DFT (PBEsol) run on MoB4 (Immm), +1% biaxial strain in the (001) plane finished: volume = 9 Å³/atom
DFT (PBE) run on ZrWGa6 (C2/m) finished: length of lattice vector a = 9.643 angstrom, b lattice parameter = 3.866 angstrom, cell parameter along the c axis = 7.682 angstrom, crystal density = 8.753 g/cm3, mean nearest-neighbor separation = 2.707 angstrom, angle β between the conventional lattice vectors a and c = 113.3 degrees
DFT (PBEsol) run on tetragonal BaTiO3 (P4mm) finished: volume = 13 Å³/atom [experimental value: volume = 12.85 Å³/atom (diffraction)]
DFT (PBE) run on NiAs-type TiSb (P63/mmc) finished: DOS within ~0.2 eV of E_F = 0.940 states/eV per atom, average band velocity magnitude at E_F = 2.434 10⁵ m/s